r²SCAN run on Ir₃Zr₅H (P6₃/mcm) finished: volumetric mass density = 11.06 g cm⁻³, energy above the convex hull of competing phases = 15 meV atom⁻¹, cohesive energy (E_coh) = 6.60 eV per atom, N(EF) = 0.66 per eV per atom
r2SCAN+rVV10 run on HfPb9 (P4/mmm) finished: transport spin polarisation Pt (negative for minority spin) = 0.0 %, Fermi velocity (RMS average) = 8.53 10⁵ m/s, minimum plasma frequency over all directions = 4.07 eV, resistivity scaling figure of merit ρ0 × λ = 12.7 10⁻¹⁶ Ω m², product of bulk resistivity and mean free path along the most favourable axis = 10.0 10⁻¹⁶ Ω m², highest ρλ among the transport axes = 26.8 10⁻¹⁶ Ω m²
r²SCAN run on TiTeSe (P-3m1) finished: volume per atom = 25.7 Å³ per atom
PBEsol run on Ga₆NbZr (P4/mmm) finished: volumetric mass density = 7.76 g cm⁻³, N(EF) = 0.18 per eV per atom
r²SCAN run on PbTe₂ (P3m1) finished: volume per atom = 34.7 Å³ per atom
a Pourbaix diagram (r2SCAN, with tabulated energies of ions and oxides) run on AlInPt (R3̄m), pH: 7 finished: ΔG_pbx (pH 7, 1.23 V) = 3.94 eV per atom, mole fraction of constituent elements other than O and H leached or evolved as gas at 1.23 V, pH 7 = 0.0 %, Pilling–Bedworth ratio for the O-containing solids formed at pH 7 and 1.23 V = 1.9
PBEsol, quasi-harmonic to first order run on Au₂Ba (P6/mmm) finished: average linear thermal expansion coefficient at 300 K (PBEsol) = 14.4 ×10⁻⁶ K⁻¹, mean linear CTE (300–1000 K, PBEsol) = 14.7 ×10⁻⁶ K⁻¹, thermodynamic Gruneisen parameter γth from PBEsol at T = 300 K = 1.30, PBEsol thermal pressure coefficient at 300 K = 1.97 MPa/K
linear response in PBEsol run on SrRu2Si2 (I4/mmm) finished: total EPC strength = 0.23
PBEsol, with HSE06's band energies run on TlSmSe2 (R-3m), carriers: both finished: p-type Seebeck coefficient magnitude predicted by that model for 10¹⁸ carriers/cm³ = 310 μV/K, acoustic-phonon contribution to the hole resistivity, to the nearest 5% = 0.0 %, HSE06 valence-band density-of-states mass = 0.27 m_e, ambipolar carrier mobility = 37 cm²/(V s)
r²SCAN run on Cd₅NiLu (Cmcm) finished: volumetric mass density = 9.11 g cm⁻³, energy above the convex hull of competing phases = 18 meV atom⁻¹, cohesive energy (E_coh) = 2.21 eV per atom, N(EF) = 0.39 per eV per atom
r2SCAN with spin-orbit coupling run on ReTaSi (P6̄2m) finished: r2SCAN average energy separation of spin-split bands at the Fermi level = 45 meV
r2SCAN+rVV10 run on Sn₄AgAs₄P (R3̄m) finished: magnetic moment = 0.00 Bohr magnetons per atom
HSE06 run on fergusonite NbNdO₄ (remark: 4f levels left out) finished: calculated direct gap Eg^dir = 5.36 eV
r²SCAN run on RhIr (P4/mmm) finished: TD-DFT optical penetration depth δp at λ = 30.4 nm = 13.0 nm, TD-DFT optical penetration depth δp at λ = 58.4 nm = 3.6 nm, reflectance at a wavelength of 30.4 nm from time-dependent density functional theory = 2.42 %, reflectance at a wavelength of 58.4 nm from time-dependent density functional theory = 29.7 %
r²SCAN run on Mo₂NaK₃O₈ (C2/c) finished: volume per atom = 16.9 Å³ per atom [experiment: volume = 17.14 Å³/atom (290 K, diffraction)]
PBEsol run on AlPt₅P (P4/mmm) finished: electrical resistivity of a square nanowire 8 nm wide at 300 K = 46.7 uOhm cm